DFT results

* Ga8Te3Se5 in Pm, neutral Te self-interstitial (Te_i), 32-atom cell: TPSSh computed widest gap in the density of states around EF 1.094 eV, computed HOMO-LUMO gap 1.094 eV
* B7N4P3 in Imm2: mBJ computed widest gap in the density of states around EF 1.651 eV, computed HOMO-LUMO gap 1.651 eV
* Fr2AsCl5 in I4mm, neutral vacant Cl site (Va_Cl) (site 1 of 2), 32-atom cell: PBEsol (remark: doubtful) computed widest gap in the density of states around EF 1.116 eV
* Sc4Y2O9 in Cm, S replacing O (S_O) (site 7 of 9), 11.1% S: TM computed widest gap in the density of states around EF 2.117 eV, computed HOMO-LUMO gap 2.117 eV
* Al3GaN4 in P21, Si replacing Ga (Si_Ga), 1 in 4: HSE06 computed widest gap in the density of states around EF 4.931 eV, computed HOMO-LUMO gap 0.000 eV [measured: Al0.75Ga0.25N (alloy, wurtzite, P63mc): band gap 5.25 eV (film, 300 K, deep-UV photoluminescence)]
* Co2BaP2O8 in P-3: HSE06 computed widest gap in the density of states around EF 4.797 eV, computed HOMO-LUMO gap 4.797 eV, highest spin magnetic moment among all atomic sites 2.609 Bohr magnetons
* Sn4CaSe5 in Immm, neutral vacant Sn site (Va_Sn) (site 2 of 2), 30-atom cell: HSE06 computed widest gap in the density of states around EF 0.619 eV, computed HOMO-LUMO gap 0.000 eV
* Ga5P3Se3 in Pm: DD-PBE0+SOC computed widest gap in the density of states around EF 1.393 eV, computed HOMO-LUMO gap 1.393 eV
* beta-arsenic(III) telluride in R-3m, P replacing As (P_As), 1 in 14: HISS+SOC computed widest gap in the density of states around EF 0.523 eV, computed HOMO-LUMO gap 0.523 eV [measured: undoped As2Te3 (C2/m): band gap 0.43 eV]
* Ta2MgN4 in Cmcm, O replacing N (O_N) (next to 2 Mg and 2 Ta), 1 in 24: PBEsol computed widest gap in the density of states around EF 0.247 eV, computed HOMO-LUMO gap 0.000 eV
* wolframite-type nickel(II) molybdate: r2SCAN (remark: not the ground state) computed widest gap in the density of states around EF 1.327 eV, computed HOMO-LUMO gap 1.327 eV [measured: band gap 1.7 eV (polycrystal, 295 K, optical reflectance edge)]
* In2Sc2K4PO7 in P1, middle pair: HSE06 computed widest gap in the density of states around EF 2.432 eV, computed HOMO-LUMO gap 2.432 eV, E(pair) − E(isolated defects) -2.627 eV
* Ca2LaBiO6 in R-3, S substituting for O, 4.17% S: HSE06 computed widest gap in the density of states around EF 3.275 eV, computed HOMO-LUMO gap 3.275 eV
* VHfF6 in Fm-3m, Ti replacing vanadium (Ti_V), 1 in 4: HSE06 (remark: doubtful: the run may have ended in a false, metastable or unconverged electronic or spin state) computed widest gap in the density of states around EF 2.124 eV, computed HOMO-LUMO gap 2.124 eV, total magnetization of the cell 7 Bohr magnetons
* Al7P4As3 in Cm, Sb replacing As (Sb_As) (site 1 of 3), 1 in 6: AM05 computed widest gap in the density of states around EF 1.154 eV, computed HOMO-LUMO gap 1.154 eV
* wolframite-type scandium orthotantalate: HSE06 computed widest gap in the density of states around EF 5.795 eV, computed HOMO-LUMO gap 5.795 eV